Within HSE06+BSE, CaO₆Pb₂Zr in F4̄3m is found to have an optical reflectivity at a wavelength of 589 nm of 16.92 % and a 589 nm refractive index of 2.397.

Within DFT (PBEsol), Cu₂Se₃Si in P2₁/c (-1.5% biaxial strain parallel to (001)) is found to have a conduction-band effective mass of 0.11 m₀.

BaSiSe3 in C2/m was studied in DFT (PBEsol) (remark: without LO-TO splitting), where its ω_max(Γ) equals 460 cm-1.

GeRu₂Si₃ in Pn3̄m (at the lattice parameters of Co₂Si₃Ge) was studied in r2SCAN meta-GGA, where its average distance from each atom to its closest neighbor equals 2.329 Å and its average of the 8 shortest interatomic distances from the Ru site equals 2.329 Å.

Within SevenNet-0 (machine-learned potential), BiNi₄Sn₃ in Cm is found to have a volume per atom of 17.9 Å³ per atom.

Within HSE06 hybrid DFT, Ir4Al5 in P-1 is found to have a N(E) within ~0.2 eV of EF of 0.146 states/eV per atom.

Within r2SCAN-L, Co₃Fe₂PtRe₄ in P4mm is found to have a N(E) within ~0.2 eV of EF of 0.907 states/eV per atom, a spin polarization ratio near the Fermi energy of -11.16 % and a maximum site-projected spin moment of 2.135 Bohr magnetons.

Within vdW-DF-C09, PtZn2Ge in P63/mmc (remark: doubtful: it includes the strain energy of another functional's geometry) is found to have a formation energy of -0.25 eV per atom.

Within DFT (PBEsol), Co₇Mn in P6̄m2 (remark: doubtful) is found to have a formation energy of 0.02 eV per atom.

palmierite-type O₈Sr₃V₂ (-0.75% [11̄00] uniaxial strain) was studied in HSE06 hybrid DFT, where its calculated min. direct gap equals 5.429 eV. When unstrained O8Sr3V2 (R-3m) is measured, the optical gap is 3.75 eV (powder, diffuse reflectance edge).

Within WC, NO₃Sr₂Ta in Immm (under 8 GPa) is found to have a calculated min. direct gap of 0.506 eV.

Within r2SCAN meta-GGA, MoO₆V₂ in P3̄1m (+2.4% biaxial strain parallel to (0001)) is found to have a volume per atom of 10.3 Å³ per atom.